According to PBEsol, Rh3FeMn2Zr6 [Cmmm] (remark: doubtful: it relaxed to a cell whose proportions differ from the given one's by over 8%) has a volume of 16 Å³ per atom.
According to LDA, chalcopyrite MgGeSb2 has a volume of 31 Å³ per atom.
At the r²SCAN level, CuLuOS [Cmme] shows a volume of 15 Å³ per atom.
At the vdW-DF3-opt1 level, ZrTeHBr [R3m] shows a volume of 21 Å³ per atom.
When Ge (Fd-3m) is measured, the volume is 22.63 Å³/atom (298 K, diffraction). At the PBEsol level, diamond-cubic Ge [Fd-3m] shows a volume of 23 Å³ per atom.
At the PET-MAD-S 1.6 (machine-learned potential) level, Rh4Ti [I4/m] shows a volume of 14 Å³ per atom.
At the r²SCAN-L level, AgBaO2 [P4/mmm] shows a volume of 17 Å³ per atom.
At the SevenNet-l3i5 (machine-learned potential) level, Li3LuBr6 [R3] shows a volume of 26 Å³ per atom.
Experiment gives unstrained TiCu (P4/nmm) a volume of 14.22 Å³/atom (diffraction). According to HSE06, γ-TiCu [P4/nmm] (-1.5% biaxial strain in the (110) plane) has a volume of 14 Å³ per atom.
As measured, Cu (Fm-3m) has a volume of 11.81 Å³/atom (diffraction). According to r²SCAN, 4H-Cu [P6_3/mmc] has a volume of 11 Å³ per atom.
According to r²SCAN, CaMgGe [P63/mmc] has a volume of 23 Å³ per atom.
According to HSE06, HgCu4 [I4/m] (+2% uniaxial strain along [110]) has a volume of 14 Å³ per atom.
According to AM05, BAl2InN3P [Amm2] has a volume of 12 Å³ per atom.
At the optB88-vdW level, Zn7CdS5Se3 [P3m1] shows a volume of 22 Å³ per atom.
Measurements on unstrained InN (P63mc) find a volume of 15.39 Å³/atom (diffraction). According to HSE06, cubic InN (-3% equibiaxial strain in (110)) has a volume of 15 Å³ per atom.
At the PBEsol level, Pb2BaBr5Cl [Cm] shows a volume of 35 Å³ per atom.
According to r²SCAN, Pb5C3Ge2 [I-4m2] has a volume of 24 Å³ per atom.
According to PBEsol, Al4In4NAs7 [R3m] has a volume of 24 Å³ per atom.
At the HISS level, Ge3Si5 [I-42m] shows a volume of 21 Å³ per atom.
According to vdW-DF3-opt1, PdO2 [P-3m1] has a volume of 11 Å³ per atom.
According to rVV10, ordered HgSe0.5S0.5 [P1] has a volume of 26 Å³ per atom.
According to r²SCAN+SOC, Pd3NiNb4Ta4 [I4mm] (external pressure of 1.5 GPa) has a volume of 16 Å³ per atom.
According to HSE06+D3(BJ), SnZrSSe3 [Cm] has a volume of 24 Å³ per atom.
At the HSE06 level, Co2FeSi [Fm-3m] shows a volume of 11 Å³ per atom.
According to PET-OMat-S (machine-learned potential), Sn5Cu [Cmmm] has a volume of 25 Å³ per atom.
According to r²SCAN, InGa2AlP4 [P-42m] has a volume of 22 Å³ per atom.
At the PET-OMAD-S (machine-learned potential) level, BaWO3 [Pm-3m] shows a volume of 13 Å³ per atom.
At the LDA level, ZnAg4Sr [P-6m2] shows a volume of 20 Å³ per atom.
At the PET-MAD-S 1.6 (machine-learned potential) level, CdBeSi2P4 [I-4] shows a volume of 19 Å³ per atom.
According to r²SCAN+rVV10, MoTiReS6 [P3m1] has a volume of 18 Å³ per atom.
At the GAM level, TiWPtAl3 [Amm2] shows a volume of 15 Å³ per atom.
At the r²SCAN level, MgZn3S4 [Amm2] shows a volume of 20 Å³ per atom.